Calculated properties

revTPSS run on B2 RuGa (Pm-3m) finished: cell volume per atom = 13.4 Å3/atom [observed: volume = 13.64 Å³/atom (diffraction)]
revPBE run on alpha′-NaV2O5 (remark: of the electrons alone, at long wavelengths) finished: refractive index = 2.52, optical anisotropy Δn = 1.38
r2SCAN run on cubic Rb2TeI6 finished: formation energy = -0.89 eV per atom
PBE run on Zr2InC MAX phase (P63/mmc) finished: isotropic modulus of rigidity = 83.2 GPa, isotropic modulus of elasticity E = 202 GPa, isotropic Poisson's ratio = 0.216, elastic tensor component C11 = 250 GPa, elastic tensor component C12 = 62.3 GPa, elastic tensor component C13 = 57.7 GPa
BEEF-vdW run on Ta4AlC3 (P63/mmc) finished: isotropic modulus of rigidity = 149 GPa, isotropic modulus of elasticity E = 371 GPa, isotropic Poisson's ratio = 0.242, elastic tensor component C11 = 458 GPa, elastic tensor component C12 = 134 GPa, elastic tensor component C13 = 139 GPa [observed: shear modulus = 132 GPa (β, 413 MAX phase), Young's modulus = 324 GPa, Poisson's ratio = 0.23 (β)]
B3LYP run on Na2ZnSn2S6 (Fdd2) finished: formation energy = -0.84 eV per atom
PBEsol run on Mo1 O5 V1 (P4/n) finished: formation energy = -2.16 eV per atom
PBE+D3 run on 1T-ZrS2 (P-3m1) finished: cell volume per atom = 21.8 Å3/atom
B3LYP run on Ba2 In1 Te5 Y1 (Cmc21) finished: calculated bandgap = 1.83 eV [observed: band gap = 1.36 eV (powder, diffuse reflectance)]
PBE+D3 run on zinc-blende CdTe (F-43m) finished: elastic tensor component C33 = 49.8 GPa, elastic tensor component C44 = 18.1 GPa, elastic tensor component C66 = 18.1 GPa [observed: C44 = 20.4 GPa (cubic)]
vdW-DF3-opt2 run on Ga1 K1 Se4 Sn1 (I222) finished: cell volume per atom = 30.3 Å3/atom
revTPSS run on B1 Fe2 O12 P3 (P63/m) finished: spin magnetic moment of Fe = 3.83 μ_B
vdW-DF2 run on scheelite-type CaMoO4 (remark: without LO-TO splitting) finished: maximum zone-center phonon frequency (no LO-TO splitting) = 827 cm-1 [observed: highest zone-centre phonon = 877 cm⁻¹ (Raman spectroscopy)]
PBEsol run on Cl3 V1 (R-3) finished: lattice parameter a = 5.911 Å, unit-cell edge length c = 18.275 Å [observed: a = 6.01, c = 17.34 Å (single crystal)]
BLYP run on Pd2MnSn (Fm-3m) finished: lattice parameter a = 6.552 Å [observed: a = 6.38 Å (L21, 298 K)]
B3LYP run on zircon-type YVO4 finished: formation energy = -3.36 eV per atom
B3LYP run on fangite (Tl3AsS4) (remark: it relaxed far from the starting structure) finished: calculated Eg^dir = 3.34 eV [observed: band gap = 1.8 eV]
BEEF-vdW run on CaTiSiO5 (C2/c) finished: cell volume per atom = 11.9 Å3/atom [observed: volume = 11.45 Å³/atom (diffraction)]
B3LYP run on MnGeP2 (I-42d) finished: formation energy = -0.34 eV per atom
vdW-DF2 run on beta-Nb3Br8 finished: lattice parameter a = 7.341 Å, unit-cell edge length c = 40.531 Å [observed: a = 7.08, c = 38.975 Å (β)]
B3LYP run on chalcopyrite ZnGeAs2 finished: cell volume per atom = 23.8 Å3/atom [observed: volume = 22.40 Å³/atom (diffraction)]
PBE+D3 run on H3 Li1 O6 Se2 (Pc) finished: lattice parameter a = 5.467 Å, b lattice parameter = 7.907 Å, unit-cell edge length c = 7.087 Å, interaxial angle β = 122.31 degrees
HSEsol run on SeCl4 (C2/c) finished: calculated bandgap = 4.10 eV
LDA run on rocksalt KI finished: zone-centre transverse optical phonon frequency = 115 cm-1 [observed: zone-centre TO phonon = 103 cm⁻¹ (far-infrared spectroscopy)]